r2SCAN gives neutral Pd on the Se site (3-fold site) in a sheet of Pd$_2$Se$_3$ (calculated in a cell of 20 atoms) a z$_{max}$ − z$_{min}$ of the atomic positions of 3.889 Å, an average outward movement of the atoms coordinating the defect site of -0.113 Å and a max. displacement of host atoms of 0.580 Å.

evGW0@PBEsol predicts that a neutral Sb-on-As antisite (next to 4 Al) in InAl3As3Sb (P3m1) (32-atom cell) has a calculated widest DOS gap near the Fermi level E$_F$ of 1.137 eV and a calculated energy separation between the highest filled and lowest empty states of 1.137 eV.

HSEsol gives Mg$_2$Au$_4$AgAl(11-20) (R-3m) (6.8 Å thick layer) an E$_{vac}$ − E$_F$ of 4.42 eV.

PBEsol predicts that K$_2$VBr$_6$(111) (Fm-3m) (17.6 Å thick layer) has a net magnetic moment μ of 0.11 μB per atom.

r2SCAN gives O3-sodium cobalt oxide(11-20) (5.8 Å thick layer) (remark: doubtful: the run may have ended in a false, metastable or unconverged electronic or spin state) a max. atomic spin moment m$_s$ of 2.987 Bohr magnetons.

r2SCAN+rVV10 gives a neutral N vacancy in Fe$_7$GaN$_2$ (Fm-3m) (40 atoms per supercell, pure elements as reference) a formation enthalpy of 0.84 eV.

PBEsol predicts that a neutral Zn vacancy (site 1 of 3) in Ba$_4$Zn$_3$Ge (Pmm2) (calculated in a cell of 32 atoms) has a near-Fermi-level density of states (DOS, window half-width ≈ 0.4 eV) of 0.890 states/eV per atom.

r2SCAN gives the (110) surface of YSc2Ni3 (P4/mmm) (9.0 Å film) an E$_{vac}$ − E$_F$ of 3.33 eV.

HSE06 gives CdZnSSe(100) (Pmn2$_1$) (4.0 Å thick layer) an ionization potential of 6.73 eV.

r2SCAN predicts that a neutral C vacancy (next to 4 Nb and 2 Ta) in TaNb3C4 (Pm-3m) (32-atom cell, from the pure elements) (remark: doubtful) has a formation enthalpy of 0.63 eV.

PBEsol predicts that the (110) surface of TiVCoAl (F-43m) (10.5 Å film) has a net magnetic moment μ of 0.68 μB per atom.

PBEsol gives InSnSb(11-20) (P6$_3$mc) (6.4 Å thick layer) a near-Fermi-level density of states (DOS, window half-width ≈ 0.2 eV) of 0.166 states/eV per atom.

PBEsol predicts that Cs$_3$RbBi$_4$H$_4$ (P1) has a mass per unit volume of 5.351 g/cc, an average nearest-neighbor distance of 2.235 Å, a cell parameter a of 7.311 Å, a length of lattice vector b of 7.893 Å, a lattice parameter c of 7.896 Å and a mean Cs–neighbor distance (3 nearest neighbors) of 3.150 Å.

PBEsol gives the (001) surface of CaMgF4 (C2/c) (7.8 Å film) an electron affinity (EA) of 1.44 eV.

HSE06 gives a (100) surface slab of NiHfAs$_2$ (thickness t ≈ 10 Å (ordered-cell indices)) a calculated energy gap of 0.00 eV.

r2SCAN+D3(BJ) predicts that a 2D sheet of W$_2$Mo$_3$S$_5$Se$_5$ (Cm) (layer number N = 1) has a ΔE$_f$ of -0.79 eV per atom.

r2SCAN gives a Sb atom occupying a P lattice site in hexagonal bismuth phosphate (P3$_1$21) (1 out of 6) a cell parameter a of 7.068 Å, a lattice parameter c of 6.596 Å, an average distance from the dopant site to its 4 nearest neighbors of 1.867 Å and a ΔV$_{atom}$/V$_{atom}$ of 4.263 %.

In the lab, bulk RhAsS (phase not stated) shows a band gap of 1.2 eV. HISS gives RhAsS(010) (Pca2$_1$) (11.5 Å thick layer) a calculated energy gap of 1.08 eV.

PBEsol predicts that Pb$_4$SnSe$_5$ (C2/m) has a frequency of the lowest Γ-point optical mode (negative values denote imaginary frequencies) of 41.59 cm⁻¹.

In experiments on bulk LiO (P63/mmc), the optical gap is 3.0 eV (powder, 295 K, UV/Vis diffuse reflectance). HSE06 gives lithium peroxide(11-20) (P-6m2) (4.7 Å thick layer) a calculated direct band gap of 3.443 eV.

MACE-MPA-0 (machine-learned potential) predicts that GeSiO$_4$(010) (Pc) (14.2 Å thick layer) has a specific surface energy of 1.36 J/m^2.

HSE06 gives W$_5$Mo$_3$(10-10) (R32) (4.1 Å thick layer) an E$_{vac}$ − E$_F$ of 4.36 eV.

PBEsol gives a Ge atom occupying a Bi lattice site in La$_6$Bi$_2$AsTe$_3$ (P-1) (1 out of 6) a near-Fermi-level density of states (DOS, window half-width ≈ 0.4 eV) of 0.434 states/eV per atom.

HSE06 gives a Ga atom occupying an Au lattice site (next to 8 Au and 6 Mg) in Mg$_2$Au$_4$Sn (C2/m) (1 out of 24) a near-Fermi-level density of states (DOS, window half-width ≈ 0.4 eV) of 0.226 states/eV per atom.

HSE06 gives a 2D sheet of W$_2$SeTe$_3$ (Cm) (2L) a calculated direct band gap of 1.316 eV.

r2SCAN predicts that a neutral Sc vacancy (site 2 of 4) in Sc$_5$Al$_3$N$_8$ (P-4) (calculated in a cell of 32 atoms) (remark: doubtful: the cell, or its vacuum, may be too small for this result) has an average outward movement of the atoms coordinating the defect site of 0.552 Å and a max. displacement of host atoms of 0.560 Å.

HSE06 predicts that Pb$_8$Te(001) (I4/mmm) (7.5 Å thick layer) has a calculated energy gap of 0.00 eV.

HSE06 predicts that Au$_2$Zn$_2$In(100) (P4/mbm) (11.7 Å thick layer) has an E$_{vac}$ − E$_F$ of 4.48 eV.

PBEsol gives a Na atom occupying a Cu lattice site in anti-ReO3 copper nitride (1 out of 24) a calculated energy separation between the highest filled and lowest empty states of 0.015 eV.

PBEsol predicts that the (11-20) surface of BeZnS2 (Cm) (3.6 Å film) has an electron affinity (EA) of 2.81 eV.

r2SCAN gives Cd$_4$Hg$_2$Se$_5$Te (P3m1) a cell parameter a of 4.400 Å and a lattice parameter c of 21.57 Å.

r2SCAN predicts that a La atom occupying a Ca lattice site in SrCaO$_4$ (C2) (1 out of 9) has a calculated widest DOS gap near the Fermi level E$_F$ of 1.870 eV and a calculated energy separation between the highest filled and lowest empty states of 1.870 eV.